Simulation summary

| Formula | Space group | System | Functional | Remark | Result | measured |
|---|---|---|---|---|---|---|
| TaTi | Pmm2, #25 | - | r²SCAN | - | density of states within about 0.2 eV of the Fermi level 1.165 states/eV per atom | - |
| ReSSe | P63mc, #186 | at 2 GPa | PBE+D3(BJ) | doubtful: the k-mesh, or the interpolation on it, may be too coarse | density of states within about 0.2 eV of the Fermi level 0.698 states/eV per atom | - |
| Zr4S2Se3Te3 | P3m1, #156 | - | r2SCAN+rVV10 | - | formation energy -1.29 eV/atom | - |
| SnTiBa2O6 | Fm-3m, #225 | - | GGA-PBEsol | without LO-TO splitting | highest zone-center phonon frequency 750 cm-1 | - |
| heazlewoodite (Ni3S2) | - | - | GGA-PBE | - | lattice constant a 5.723 Å; lattice constant c 7.135 Å; density 5.913 g/cm³; mean distance to the nearest neighbour 2.254 Å; shortest distance from Ni to its first shell of neighbours 2.254 Å; longest distance from Ni to its first shell of neighbours 2.538 Å | a = 5.746, c = 7.134 Å (heazelwoodite, rhombohedral), density = 5.82 g/cm³ (heazlewoodite) |
| Ga2PtRu | P4/mmm, #123 | - | PET-OMat-S (machine-learned potential) | - | lowest optical phonon at the zone centre (negative if imaginary) 65.42 cm⁻¹ | - |
| SnIn | P63/mmc, #194 | +1% biaxial strain in the (11-20) plane, other dimensions held | MACE-MPA-0 (machine-learned potential) | - | lowest optical phonon at the zone centre (negative if imaginary) 55.46 cm⁻¹ | - |
| BaCrSb2 | I4/mmm | -1.2% uniaxial strain along [100] | GGA-PBE | - | net magnetic moment 0.00 μB/atom | - |
| Sb2Se2Te | - | isolated sheet, +0.75% biaxial strain in its plane | HSE06+D3(BJ) | - | calculated smallest direct gap 1.246 eV | - |
| W3Nb | Cmmm, #65 | - | r2SCAN+SOC | - | density of states within about 0.2 eV of the Fermi level 0.362 states/eV per atom; mean Fermi velocity 7.290 10⁵ m/s | - |
| ReMoS2Se2 | Pm, #6 | +2.4% biaxial strain in the (001) plane | PBE+D3(BJ) | - | longest distance from Se to its first shell of neighbours 2.579 Å; strain normal to the (001) plane -1.316 % | - |
| Ti3Hf2C2N3 | Cm | -1.5% biaxial strain in the (010) plane | GGA-PBEsol | - | longest distance from N to its first shell of neighbours 2.224 Å; strain normal to the (010) plane 0.855 % | - |
| SnS2 | - | isolated sheet, +1.5% biaxial strain in its plane | LDA | - | electron affinity 5.48 eV | - |
| Al4Cd | R-3m, #166 | -1% uniaxial strain along [11-20] | GGA-PBE | - | density of states within about 0.2 eV of the Fermi level 0.419 states/eV per atom | - |
| Zn2MgO3 | P3m1, #156 | -0.75% biaxial strain in the (0001) plane | rigid-ion Morse (force field) | - | energy relative to the unstrained cell 1.012 meV/atom; mean in-plane stress, positive in tension -1.860 GPa | - |
| NaMgF3 | Pnma | +3% uniaxial strain along [100] | PBE+D3 | - | volume 12.0 Å³/atom | unstrained NaMgF3 (Pnma): volume = 11.17 Å³/atom (125 K, diffraction) |
| Tl2TeCl6 | Fm-3m | +1% uniaxial strain along [001] | PBE0@PBE | - | calculated band gap 3.67 eV | - |
| ZrAlN2 | R-3m, #166 | - | GGA-PBEsol | - | density of states within about 0.2 eV of the Fermi level 0.245 states/eV per atom; mean Fermi velocity 6.832 10⁵ m/s | - |
| L12 Fe3Pd | - | - | r2SCAN+rVV10 | - | volume 12.9 Å³/atom | volume = 13.91 Å³/atom (diffraction) |
| GeSiCSn | Pmm2, #25 | at 10 GPa | rSCAN | - | density of states within about 0.2 eV of the Fermi level 0.224 states/eV per atom; mean Fermi velocity 9.237 10⁵ m/s | - |
| Pd3Fe | Pmmm, #47 | on the lattice of FeCo3 | SCAN | - | density of states within about 0.2 eV of the Fermi level 0.517 states/eV per atom; mean Fermi velocity 5.318 10⁵ m/s; spin polarisation near the Fermi level -33.74 %; largest spin moment on one atom 2.980 μB | unstrained Pd3Fe (Cu3Au type, Pm-3m): ordered moment = 2.73 μB (for Fe, 300 K, neutron diffraction and magnetization) |
| Zr2GeSiO8 | P3, #143 | -1.5% uniaxial strain along [11-20] | GGA-PBEsol | - | mean transverse strain 0.424 % | - |
| SiGe | P63mc, #186 | - | LDA | without LO-TO splitting | highest zone-center phonon frequency 495 cm-1 | Si0.5Ge0.5 (diamond-type random alloy, Fd-3m): highest zone-centre phonon = 490 cm⁻¹ (film, 300 K, Raman scattering) |
| δ-WN | P-6m2, #187 | - | LDA | - | volume 9.9 Å³/atom | volume = 10.23 Å³/atom (diffraction) |
| Sn2HfGeO8 | Pmmm, #47 | +1.6% biaxial strain in the (100) plane | GGA-PBEsol | - | energy relative to the unstrained cell 5.851 meV/atom; mean in-plane stress, positive in tension 4.899 GPa | - |
| Al2GaInAsSb3 | Pm, #6 | +2% uniaxial strain along [010] | r²SCAN | - | longest distance from As to its first shell of neighbours 2.589 Å; mean transverse strain -0.479 % | - |
| SnPb2Se4 | Ama2, #40 | - | AM05 | - | formation energy -0.43 eV/atom | - |
| Al5Ag3 | Amm2, #38 | - | EAM (force field) | - | shear modulus (Hill average) 28.79 GPa; Young's modulus (Hill average) 78.96 GPa | - |
| Sn2GeSi5 | Pm, #6 | +4.5% biaxial strain in the (100) plane | GGA-PBEsol | - | volume 25.6 Å³/atom | - |
| Co4ScSi | P-6m2, #187 | +1.2% biaxial strain in the (0001) plane | GGA-PBEsol | - | net magnetic moment 0.67 μB/atom | - |
| CsGeClI2 | Pmm2, #25 | - | GGA-PBEsol | - | formation energy -1.16 eV/atom | - |
| In4P2AsSb | P-42m | - | GGA-PBE | - | bulk modulus 49 GPa | - |